Computed values

wurtzite CdSe [P6_3mc, No. 186] by MACE-MPA-0 (machine-learned potential) => V/N 30 Å^3/atom [measured: volume 28.05 Å³/atom (diffraction)]
monoclinic PtHfS4 [P2/m, No. 10] by PET-MAD-S 1.6+D3(BJ) (machine-learned potential) => V/N 21 Å^3/atom
monoclinic C5Si11 [Pm, No. 6] by GFN1-xTB (tight binding) => V/N 15 Å^3/atom
cubic Zr3PbO4H6 [Fm-3m, No. 225], under 12 GPa pressure by r2SCAN+rVV10 => V/N 10 Å^3/atom
TaWAl10 [P312], -2.4% uniaxial strain along [11-20] by PBE => V/N 16 Å^3/atom
Ge2Si3 [R-3m] by PBE => V/N 22 Å^3/atom
monoclinic AlNiLi2O4 [C2/m, No. 12], (001) biaxial strain, ε = +1.5% by PBEsol => V/N 8 Å^3/atom
rhombohedral SmSr [R-3m, No. 166] by MACE-MPA-0 (machine-learned potential) => V/N 42 Å^3/atom